First-principles data

At the r2SCAN level, Na$_{2}$Nb$_{2}$Se$_{3}$Te (P3m1, trigonal) shows an elastic Debye temperature θ$_{D}$ of 317.2 K. According to PET-OMat-S (machine-learned potential), FeAsO4 (C2) has an elastic Debye temperature θ$_{D}$ of 270.7 K. At the PET-OMAD-S (machine-learned potential) level, In$_{4}$AlPSb$_{4}$ (Imm2, orthorhombic) shows an elastic Debye temperature θ$_{D}$ of 205.3 K. At the PBEsol level, Sr$_{5}$Bi$_{2}$OTe (P4/mmm, tetragonal) shows an elastic Debye temperature θ$_{D}$ of 214.8 K. According to LDA, AgAlGeSe$_{4}$ (I-4, tetragonal) has an elastic Debye temperature θ$_{D}$ of 226.4 K. At the MACE-MPA-0 (machine-learned potential) level, TaIr$_{3}$ (R-3m, rhombohedral) shows an elastic Debye temperature θ$_{D}$ of 407.4 K. According to HISS, VNi (P4/mmm, tetragonal) has an elastic Debye temperature θ$_{D}$ of 504.8 K. At the GFN1-xTB (tight binding) level, AlB$_{4}$N$_{5}$ (I-4, tetragonal) shows an elastic Debye temperature θ$_{D}$ of 1387 K. According to r²SCAN+D3(BJ), Ag$_{2}$TiCl$_{6}$ (R-3, rhombohedral) has an elastic Debye temperature θ$_{D}$ of 175.2 K. At the r2SCAN level, K$_{2}$ZrF$_{4}$Br$_{2}$ (I4/mmm, tetragonal) shows an elastic Debye temperature θ$_{D}$ of 164.7 K. According to r2SCAN, RuPd3Ir2Si3 (Amm2) has an elastic Debye temperature θ$_{D}$ of 332.6 K. At the PBEsol level, Mg$_{2}$Be$_{4}$Se$_{3}$Te$_{3}$ (P3m1, trigonal) shows an elastic Debye temperature θ$_{D}$ of 287.0 K. According to r2SCAN, Hf$_{3}$PO (Cmcm, orthorhombic) (lattice fixed to that of Hf$_{3}$PN) has an elastic Debye temperature θ$_{D}$ of 367.4 K. According to r2SCAN, LiHg$_{2}$TlTe$_{4}$ (I-42m, tetragonal) has an elastic Debye temperature θ$_{D}$ of 135.8 K. At the SevenNet-0 (machine-learned potential) level, AuCo<sub>3</sub>N (P-4m2) (remark: not the ground state) shows an elastic Debye temperature θ$_{D}$ of 317.8 K. According to MACE-MPA-0 (machine-learned potential), PuGe (Pnma, orthorhombic) (remark: doubtful: it relaxed to a cell whose proportions differ from the given one's by over 8%) has an elastic Debye temperature θ$_{D}$ of 169.6 K. At the SevenNet-0 (machine-learned potential) level, RhFeNi$_{2}$O$_{6}$ (R3, rhombohedral) (R3 configuration, 50% heteroatomic pairs) shows an elastic Debye temperature θ$_{D}$ of 443.5 K. At the PBEsol level, Zn$_{2}$Al (Immm, orthorhombic) shows an elastic Debye temperature θ$_{D}$ of 248.7 K. According to PBE0, RbHSe (rubidium hydroselenide) (P2$_{1}$/m, monoclinic) has an elastic Debye temperature θ$_{D}$ of 131.4 K. At the r2SCAN level, TaPtSi (Pnma, orthorhombic) shows an elastic Debye temperature θ$_{D}$ of 317.7 K. Measurements on it find a Debye temperature of 318 K (polycrystal, calorimetric, low-temperature specific heat). At the HSE06 level, CuMn$_{2}$NbO$_{6}$ (R3, rhombohedral) shows an elastic Debye temperature θ$_{D}$ of 432.1 K. At the PBEsol level, NaAlSe$_{2}$ (P-3m1, trigonal) shows an elastic Debye temperature θ$_{D}$ of 328.5 K. According to HSE06, Pt$_{4}$CuAl$_{3}$ (P2/m, monoclinic) has an elastic Debye temperature θ$_{D}$ of 322.2 K. At the PBEsol level, CsTlIn$_{2}$Cl$_{4}$ (P2/m, monoclinic) shows an elastic Debye temperature θ$_{D}$ of 126.9 K. According to PBEsol, PbAuF$_{5}$ (P-1, triclinic) has an elastic Debye temperature θ$_{D}$ of 138.9 K. At the HSE06 level, ZrSi$_{2}$ (zirconium disilicide) (Cmcm, orthorhombic) shows an elastic Debye temperature θ$_{D}$ of 603.8 K. Measurements on it find a Debye temperature of 678 K. According to PBEsol, AuAlGeSe4 (I-4) has an elastic Debye temperature θ$_{D}$ of 213.9 K. According to r2SCAN, TiTaRh5Pt (Pmm2) has an elastic Debye temperature θ$_{D}$ of 459.3 K. At the PBEsol level, Hf$_{2}$CrZn (P4/mmm, tetragonal) shows an elastic Debye temperature θ$_{D}$ of 269.3 K. According to HSE06, LiCN (lithium cyanide) (Cc, monoclinic) (at 0.5 GPa) has an elastic Debye temperature θ$_{D}$ of 340.6 K. According to MACE-MPA-0 (machine-learned potential), Ga$_{2}$Al$_{4}$N$_{3}$As$_{3}$ (Cm, monoclinic) (remark: doubtful: it relaxed to a cell whose proportions differ from the given one's by over 8%) has an elastic Debye temperature θ$_{D}$ of 374.6 K. According to r2SCAN, SrCaO$_{4}$ (C2/m, monoclinic) has an elastic Debye temperature θ$_{D}$ of 423.1 K.